Computed values

- CdSc4Te7 (P-3m1), on the lattice of GeSc4Te7: DFT-LDA computed band gap 0.20 eV
- orthorhombic BiLiTeO6 (Imma), biaxial ε∥ = +0.5%, (001) plane: DFT (PBEsol) energy relative to the unstrained cell 0.420 meV/atom, mean in-plane stress, positive in tension 0.863 GPa
- rhombohedral InB4N5 (R3m): MACE-MPA-0 (machine-learned potential) (remark: doubtful: it relaxed to a cell whose proportions differ from the given one's by over 8%) bulk modulus 267 GPa
- LaScO3 (P21/m): DFT (PBE) mean electron effective mass 0.73 electron masses
- Ga3P2N, atomically thin sheet: DFT (PBE) mean in-plane Young's modulus of the sheet 74.14 N/m
- tetragonal TiCrCN (P4/mmm), [100] axis strained uniaxially by -1%: DFT-LDA (remark: not the ground state) net magnetic moment 0.34 μB per atom
- tetragonal Pd2BaP2 (P4/mmm), keeping the BaPd2As2 lattice: DFT (PBEsol) (remark: doubtful) density of states within about 0.2 eV of the Fermi level 0.275 states/eV per atom
- HfW2TiO8 (Pm), at 8 GPa: DFT (PBEsol) density of states within about 0.4 eV of the Fermi level 0.366 states/eV per atom
- trigonal MnCrP2 (P-3m1): SCAN (remark: doubtful) density of states within about 0.2 eV of the Fermi level 0.595 states/eV per atom, mean Fermi velocity 2.969 10⁵ m/s, spin polarisation near the Fermi level -37.58 %, largest spin moment on one atom 2.367 μB
- cubic lithium oxide (Pn-3m): revPBE volume 12.7 Å³ per atom [experiment: Li2O (Fm-3m): volume 8.22 Å³/atom (diffraction)]
- VOSe (Cmmm): DFT (PBE) (remark: doubtful: it includes the strain energy of another functional's geometry) formation energy -1.36 eV per atom
- monoclinic HfGe2Si3N8 (C2), (001) biaxial strain, ε∥ = -3%, ε⊥ = 0: rSCAN computed smallest direct gap 2.502 eV
- WMoTe4, sheet: revPBE work function 4.25 eV
- tetragonal ordered Sr0.5Ba0.5ZrO3 (P4/mmm), applied [001]–[100] shear of +2.25%: DFT (PBEsol) mean electron effective mass 0.48 electron masses
- Ba2TiSnO6 (P4/mmm): TPSS (remark: doubtful: it includes the strain energy of another functional's geometry) formation energy -2.71 eV per atom
- cubic InAu2Ca (Fm-3m): DFT (PBE) density of states within about 0.2 eV of the Fermi level 0.381 states/eV per atom, mean Fermi velocity 9.419 10⁵ m/s, Drude plasma energy (mean over directions) 6.440 eV, resistivity times mean free path, ρλ (mean over directions) 11.67 10⁻¹⁶ Ω m²